- Sc3Se3S in I4132: r²SCAN, from the Fermi surface mean free-carrier plasma frequency ωpl 2.70 eV
- tetragonal WSi2 in I4/mmm: r2SCAN volume 13 A^3/atom; vs experimental value: volume = 13.48 Å³/atom (diffraction)
- DyZnGa in P63mc: r2SCAN r2SCAN electron-phonon resistivity at 300 K in the lowest-resistivity direction 14.81 μΩ-cm, ρ_max/ρ_min over crystal directions in r2SCAN 3.74, r2SCAN electron-phonon resistivity at 77 K in the Ziman approximation 3.30 μΩ-cm, r2SCAN relative temperature coefficient of the electron-phonon resistivity, d(ln ρ)/dT, at 300 K 0.356 % per K, r2SCAN Drude scattering time τ at 300 K 40.2 fs, ħω_p (r²SCAN) 2.49 eV
- RhVO4 in P43: r²SCAN+U optical dielectric constant 13.36, wavenumber of the lowest optical phonon at the Γ point 107 cm⁻¹, maximum phonon frequency ω_max at Γ (with NAC) 809 cm⁻¹
- Al2(CN2)3 in R-3c: r²SCAN+rVV10 net magnetic moment μ 0.0 μB/atom
- Li2MgZnAs2 in P-4m2: r2SCAN r2SCAN electronic dielectric constant 8.42
- ZrI2 in P63/mmc: HSEsol volume 30 A^3/atom; vs experimental value: ZrI2 (P21/m): volume = 31.61 Å³/atom (diffraction)
- Tc4Os4CN in P-6m2: PBEsol volume 12 A^3/atom
- Na6Ni3Si34 in R-3m: HSE06 formation energy from the elements 0.0 eV atom⁻¹
- rock-salt ScS in Fm-3m: PBEsol logarithmically averaged phonon energy ħω_log 18.1 meV, λL (clean limit) 38 nm, superconducting coherence length in the clean limit 100 nm, superconducting gap anisotropy on the Fermi surface 57 %, λ⟨ω²⟩ 329 meV²
- orthorhombic SnSe in Pnma: r²SCAN+rVV10 K0 32 GPa; vs experimental value: bulk modulus = 31 GPa (isothermal)
- Li2PdH3 in Cmmm: r2SCAN theoretical density 4.40 g/cm3, energy above the convex hull of competing phases 22 meV/atom, atomization energy per atom 2.77 eV atom⁻¹, D(EF) 0.09 per eV per atom